Calculated properties

## Zr4CON2 (Pmmm, no. 47)
PBE results
volume: 12.4 Å³ per atom

## Th3AlN (Cmcm, no. 63)
r2SCAN results
volume: 24.3 Å³ per atom

## Na2SnSeCl2 (P4/nmm, no. 129)
r2SCAN+rVV10 results
volume: 24.6 Å³ per atom

## LiMgF3 (Pnma, no. 62)
r2SCAN results
volume: 9.8 Å³ per atom

## LiMgIrGe (F-43m, no. 216)
PBEsol results
volume: 14.2 Å³ per atom

## SrInSn (P6_3mc, no. 186)
HSE06 results
volume: 32.4 Å³ per atom

## KGa4 (I4/mmm, no. 139)
r2SCAN results
volume: 21.4 Å³ per atom

## Y3Co4Ga7 (Immm, no. 71)
r2SCAN results
volume: 16.5 Å³ per atom

## Ga2Si2O7 (P-1)
r2SCAN results
volume: 11.0 Å³ per atom

## Ti3Fe4Ru2Si3 (I4/mmm, no. 139)
r2SCAN results
volume: 12.0 Å³ per atom

## Ni3N (P6322)
r2SCAN results
volume: 9.6 Å³ per atom

## TlF (Fm-3m)
rev-vdW-DF2 results
volume: 22.0 Å³ per atom
measured: TlF (Pma2): volume = 20.52 Å³/atom (diffraction)